- Li$_{2}$Cr$_{3}$BiO$_{8}$ (R-3m): PBE+U unit-cell parameter a 6.027 angstrom, lattice parameter c 15.47 angstrom
- bismuthinite (Bi$_{2}$S$_{3}$), (001)-plane biaxial strain: -1.2%: r2SCAN+D3(BJ) unit-cell parameter a 11.21 angstrom, b-axis length 3.934 angstrom, lattice parameter c 11.16 angstrom, crystal density 6.933 g/cm³, mean distance to the closest neighbouring atom 2.652 angstrom, min. S–1NN distance 2.609 angstrom [expt.: Bi2S3 (Pnma): a = 11.316, b = 3.971, c = 11.178 Å (diffraction, on the paper's own axes); unstrained Bi2S3 (Pnma): density 6.82 g/cm³]
- Ti$_{3}$VSi$_{8}$ (Cm): DFT (PBE) unit-cell parameter a 7.025 angstrom, b-axis length 7.156 angstrom, lattice parameter c 6.918 angstrom, crystal density 4.139 g/cm³, mean distance to the closest neighbouring atom 2.490 angstrom, conventional unit-cell parameter β 104.7 deg
- Hg$_{4}$Zn$_{4}$S$_{3}$Te$_{5}$ (P3m1), +1.2% uniaxial strain parallel to [1-100]: DFT (PBEsol) unit-cell parameter a 4.291 angstrom, lattice parameter c 28.19 angstrom, crystal density 6.704 g/cm³, mean distance to the closest neighbouring atom 2.557 angstrom, min. Hg–1NN distance 2.516 angstrom, longest Hg–X distance (X = first-shell neighbor) 2.803 angstrom
- Eu$_{3}$ScBi$_{5}$ (Cmcm): PBE+U unit-cell parameter a 17.14 angstrom, b-axis length 9.915 angstrom, lattice parameter c 6.718 angstrom
- Sc$_{2}$GeSiO$_{7}$ (Cm), 12 GPa: DFT (PBE) unit-cell parameter a 6.376 angstrom, b-axis length 8.400 angstrom, lattice parameter c 4.744 angstrom, crystal density 4.030 g/cm³, mean distance to the closest neighbouring atom 1.740 angstrom, min. O–1NN distance 1.598 angstrom
- ordered W$_{0.75}$Mo$_{0.25}$N (Pmm2): DFT (PBE) unit-cell parameter a 2.872 angstrom, b-axis length 5.793 angstrom, lattice parameter c 4.975 angstrom, crystal density 14.11 g/cm³, mean distance to the closest neighbouring atom 2.181 angstrom, min. W–1NN distance 2.152 angstrom
- ordered Ge$_{0.25}$Si$_{0.75}$ (Cm): DFT (PBEsol) unit-cell parameter a 20.18 angstrom, b-axis length 3.893 angstrom, lattice parameter c 6.729 angstrom, crystal density 3.136 g/cm³, mean distance to the closest neighbouring atom 2.363 angstrom, conventional unit-cell parameter β 109.4 deg
- Na2Be3S4 (P-6m2), -1.2% biaxial strain in the (0001) plane: DFT (PBEsol) unit-cell parameter a 6.874 angstrom, lattice parameter c 4.298 angstrom, crystal density 1.900 g/cm³, mean distance to the closest neighbouring atom 2.194 angstrom, min. S–1NN distance 1.987 angstrom, longest S–X distance (X = first-shell neighbor) 2.009 angstrom
- SrCaTi2O6 (Cmcm): DFT (PBE) unit-cell parameter a 7.780 angstrom, b-axis length 7.791 angstrom, lattice parameter c 7.806 angstrom, crystal density 4.484 g/cm³, mean distance to the closest neighbouring atom 2.079 angstrom
- BaTi$_{2}$SnO$_{6}$ (P4/mmm): DFT (PBEsol) unit-cell parameter a 3.940 angstrom, lattice parameter c 7.864 angstrom, crystal density 6.090 g/cm³, mean distance to the closest neighbouring atom 2.122 angstrom
- Sb$_{2}$CO$_{5}$ (Imm2), 1.5 GPa: PBE+D3(BJ) unit-cell parameter a 3.414 angstrom, b-axis length 4.495 angstrom, lattice parameter c 13.35 angstrom, crystal density 5.438 g/cm³, mean distance to the closest neighbouring atom 1.724 angstrom, min. C–1NN distance 1.282 angstrom
- ordered Hf$_{0.5}$Zr$_{0.5}$O$_{2}$ (Pc), -0.5% uniaxial strain parallel to [100]: DFT (PBE) unit-cell parameter a 5.150 angstrom, b-axis length 5.237 angstrom, lattice parameter c 5.366 angstrom, crystal density 7.765 g/cm³, mean distance to the closest neighbouring atom 2.089 angstrom, min. Zr–1NN distance 2.052 angstrom
- Ru$_{3}$Ni$_{5}$Ge$_{2}$Si$_{2}$ (P3m1): DFT (PBEsol) unit-cell parameter a 3.996 angstrom, lattice parameter c 10.32 angstrom, crystal density 9.285 g/cm³, mean distance to the closest neighbouring atom 2.398 angstrom, min. Ru–1NN distance 2.397 angstrom, longest Ru–X distance (X = first-shell neighbor) 2.888 angstrom
- Ta2Mo2Co11Ni (Amm2): DFT (PBEsol) unit-cell parameter a 8.138 angstrom, b-axis length 5.080 angstrom, lattice parameter c 8.761 angstrom, crystal density 11.56 g/cm³, mean distance to the closest neighbouring atom 2.454 angstrom, min. Ta–1NN distance 2.525 angstrom
- ordered Sc$_{0.8}$Al$_{0.2}$N (R-3m): DFT (PBE) unit-cell parameter a 3.137 angstrom, lattice parameter c 38.26 angstrom, crystal density 4.229 g/cm³, mean distance to the closest neighbouring atom 2.206 angstrom, min. Al–1NN distance 2.136 angstrom, longest Al–X distance (X = first-shell neighbor) 2.136 angstrom